GW (G0W0 from PBE) run on monoclinic caustic soda, biaxially strained by +0.75% in the (010) plane finished: calculated band-gap energy = 5.9 eV
PBEsol run on BaB3C5 (Amm2, orthorhombic) finished: formation enthalpy = 0.0 eV/atom
PBEsol run on Sn2Si6C7Ge (P3m1, trigonal), biaxially strained by -2% in the (0001) plane finished: unit-cell edge length a = 3.192 angstrom, c-axis length = 23.65 angstrom, density = 4.476 g cm⁻³, ⟨dNN⟩ = 1.972 angstrom, shortest bond length from Si to its first coordination sphere = 1.844 angstrom, largest Si–ligand distance in the first coordination shell = 1.944 angstrom
PBEsol run on CdZnTe2 (P3m1, trigonal), +3% biaxial strain parallel to (0001), zero out-of-plane strain (remark: without LO-TO splitting) finished: maximum zone-center phonon frequency (no LO-TO splitting) = 164 cm⁻¹
r2SCAN run on ScAlO3 (scandium orthoaluminate) (C2/c, monoclinic), 12 GPa finished: reciprocal of the direction-averaged inverse hole effective mass = 0.935 m_e
PBEsol run on ZrSSe, two-dimensional (2D) nanosheet, +1.5% in-plane biaxial strain finished: CBM effective mass = 0.45 m_e
GW (G0W0 from PBE) run on sellaite (magnesium difluoride), biaxially strained by +1% in the (001) plane finished: calculated direct band gap = 11.30 eV; vs experiment: unstrained MgF2 (P42/mnm): optical gap 11.8 eV (single crystal, approximate one-photon absorption edge)
MACE-MPA-0 (machine-learned potential) run on KNa2AuO2 (I4mm, tetragonal) finished: elastic constant C11 = 65.55 GPa, elastic constant C12 = 19.96 GPa, elastic constant C13 = 29.62 GPa, elastic constant C33 = 45.18 GPa, elastic constant C44 = -1.17 GPa
r2SCAN run on NbWMo (P3m1, trigonal), 4 GPa finished: relative volume change = -1.494 %
SCAN run on In4AsN3 (P-43m, cubic), +2.25% uniaxial deformation along [111], cell otherwise fixed finished: energy difference ΔE with respect to the unstrained lattice = 3.612 meV atom⁻¹, uniaxial stress (tension positive) = 3.763 GPa
PBE0@PBE run on W4S3Se4Te (Cm, monoclinic), uniaxial strain ∥ [010]: -0.8% finished: calculated band-gap energy = 2.0 eV
HSE06@PBE run on InAl2As3 (Imm2, orthorhombic), fixed InAl2P3 cell finished: calculated band-gap energy = 1.8 eV
rev-vdW-DF2 run on ScB2N3 (P-6m2) finished: density = 2.834 g cm⁻³, ⟨dNN⟩ = 1.730 angstrom, unit-cell edge length a = 2.995 angstrom, c-axis length = 16.38 angstrom, ⟨d⟩ from the Sc site to its 3 NNs = 1.729 angstrom
PBEsol run on LaH2F (P6/mmm, hexagonal), uniaxial strain ∥ [11-20]: +0.8% finished: energy difference ΔE with respect to the unstrained lattice = 0.244 meV atom⁻¹, uniaxial stress (tension positive) = 0.783 GPa
r2SCAN+rVV10 run on CdI2 (cadmium diiodide), two-dimensional (2D) nanosheet finished: average two-dimensional elastic modulus E2D = 26.53 N/m
RPBE run on TiO2 (titanium(IV) oxide) (P3_221, trigonal), uniaxial strain ∥ [1-100]: +0.8% finished: calculated direct band gap = 3.556 eV; vs experiment: unstrained TiO2 (anatase, I41/amd): smallest direct gap 3.98 eV (experiment quoted from earlier work)